We ran PET-MAD-S 1.6 (machine-learned potential) on CdC₂N₂S₂ (space group C2/c, no. 15) and found that its volume is 19.1 Å³/atom.
When PdTi2Ge2 (space group P4/mbm) is calculated with DFT (PBEsol), the volume is 15.4 Å³/atom.
When CoIrGeSi3 (space group Cm) is calculated with SOGGA, the volume is 14.2 Å³/atom.
We ran DFT (r2SCAN) on ordered Y₄In₀.₅Ga₁.₅O (space group Pm, no. 6) and found that its volume is 25.0 Å³/atom.
We ran DFT (PBEsol) on ordered In₃Se₀.₂₅S₀.₇₅ (space group R-3m, no. 166) and found that its volume is 24.9 Å³/atom.
We ran DFT (PBEsol) on InAsSnS (space group R3m) and found that its volume is 26.5 Å³/atom.
We ran r2SCAN+rVV10 on Ta₂Nb₂CN (space group P3m1, no. 156) and found that its volume is 13.6 Å³/atom.
When MoW₄Al (space group C2/m, no. 12) is calculated with EAM (force field), the volume is 16.2 Å³/atom.
When Cs2InCrI6 (space group Fm-3m) is calculated with DFT (PBEsol) (remark: not the ground state), the volume is 40.7 Å³/atom.
We ran DFT (r2SCAN) on Fe₆CoNi₅Pt₂ (space group Amm2, no. 38) and found that its volume is 12.0 Å³/atom.
When TaNbV10 (space group C2/m) is calculated with DFT (r2SCAN), the volume is 14.1 Å³/atom.
When Sc₅SiS₄ (space group I4/m, no. 87) is calculated with DFT (PBEsol), the volume is 17.6 Å³/atom.
When Cd₂ZnSSe₂ (space group Cmc2₁, no. 36) is calculated with r2SCAN+D4, the volume is 25.1 Å³/atom.
We ran MACE-MPA-0 (machine-learned potential) on Fe₄GaSn₂Ge (space group I4mm, no. 107) and found that its volume is 14.2 Å³/atom.
We ran DFT (r2SCAN) on Ba₃Mg₃CdAu₄ (space group Cm, no. 8) and found that its volume is 27.1 Å³/atom.
When Ir10CoNi (space group Cm) is calculated with PET-OMat-S (machine-learned potential), the volume is 14.1 Å³/atom.
When MgZrRh (space group Pnma) is calculated with DFT (r2SCAN), the volume is 18.2 Å³/atom.
When cadmium orthosilicate (space group Fddd, no. 70) is calculated with hybrid DFT (HSE06), the volume is 12.6 Å³/atom.
When Ni₇AgAu₄In₄ (space group P-43m, no. 215) is calculated with DFT (PBEsol), the volume is 14.6 Å³/atom.
When Cd₄Hg₂SeSTe₄ (space group C222, no. 21) is calculated with Stillinger-Weber (force field), the volume is 31.2 Å³/atom.
When Au₄Ag₂Li₂Cd (space group C2/m, no. 12) is calculated with HISS, the volume is 17.2 Å³/atom.
We ran DFT (PBEsol) on MgBiS₂Br (space group C2/m, no. 12) and found that its volume is 23.2 Å³/atom.
When ζ′-Au₅Sn is calculated with DFT (r2SCAN), the volume is 18.4 Å³/atom. Measurements on Au5Sn (R32) find a volume of 17.88 Å³/atom (diffraction).
When ordered Cd₀.₂₅Hg₀.₇₅Se₀.₅S₀.₅ (space group Cmm2, no. 35) is calculated with PET-MAD-S 1.6 (machine-learned potential), the volume is 27.7 Å³/atom.